Calculated properties

K2RbCsH4 (I4/mmm) by r2SCAN+rVV10 -> volume 26.0 Å³/atom
Hf2Ti3Ir (P63/mmc) by r2SCAN -> volume 18.0 Å³/atom
SnSrNa2S4 (R3c) by r2SCAN -> volume 24.6 Å³/atom [lab value: volume 24.32 Å³/atom (296 K, diffraction)]
Al4NiLu (Cmcm) by r2SCAN -> volume 16.5 Å³/atom
Ni2CaSi3 (C2/m) by r2SCAN -> volume 14.5 Å³/atom
CrMo3W4 (P4/mmm) by r2SCAN -> volume 15.3 Å³/atom
In4YCa3 (P4/mmm) by r2SCAN -> volume 27.8 Å³/atom
AlAsS4 (P-42c) by r2SCAN+rVV10 -> volume 25.1 Å³/atom
BePrRbF6 (P2_1/m) by r2SCAN -> volume 14.9 Å³/atom
Ta3AgO8 (Ibam) by r2SCAN -> volume 11.1 Å³/atom
C11H10Cl2N2O9 (P21212) by r2SCAN+rVV10 -> volume 10.0 Å³/atom
Na5RbI6 (C2/m) by r2SCAN+rVV10 -> volume 35.4 Å³/atom
FeNaCl5 (C2/c) by r2SCAN+U+rVV10 -> volume 23.3 Å³/atom
YMnPaO6 (P312) by r2SCAN+U -> volume 12.8 Å³/atom
PtAsS4 (C2/m) by r2SCAN+rVV10 -> volume 19.9 Å³/atom
La3S5 (P6_3/mcm) by r2SCAN -> volume 24.0 Å³/atom